Calculated properties

| crystal | symmetry | case | functional | result | experiment |
|---|---|---|---|---|---|
| Ta2BP | R-3m | neutral C interstitial, 28-atom cell | AM05 | density of states within about 0.4 eV of the Fermi level 0.354 states/eV per atom | - |
| SrRuO3 | Imma, no. 74 | - | SCAN | density of states within about 0.4 eV of the Fermi level 0.835 states/eV per atom; largest spin moment on one atom 0.002 μB | SrRuO3 (Pnma): ordered moment 1.4 μB (for Ru, at a low temperature, by neutron diffraction, on a powder) |